Calculated properties

Task: estimate the PW91+U result for VCa₃O₄ in #221.
Answer: net magnetic moment μ 0.0 μB per atom

Task: estimate the BLYP result for TiOHCl in #25.
Answer: net magnetic moment μ 0.4 μB per atom

Task: estimate the DFT (LDA) result for MoNb₃O₈ in #65.
Answer: net magnetic moment μ 0.0 μB per atom

Task: estimate the DFT-HSE06 result for Ba2MnVO6 in P4/mmm.
Answer: net magnetic moment μ 0.4 μB per atom

Measurements on Co (Fm-3m) find a net moment of 1.75 μB/atom (extrapolated to 0 K, by extrapolation from cubic alloys).
Task: estimate the DFT-r2SCAN result for β-cobalt.
Answer: net magnetic moment μ 1.9 μB per atom

Task: estimate the DFT-r2SCAN result for PbGaCo₃Mn₃ in #99.
Answer: net magnetic moment μ 1.8 μB per atom

Q: What does DFT-r2SCAN give for WVO₅ in #25 (+4.5% biaxial strain in the (001) plane)?
A: The net magnetic moment μ is 0.1 μB per atom.

Task: estimate the AM05 result for vanadium dioxide(R).
Answer: net magnetic moment μ 0.3 μB per atom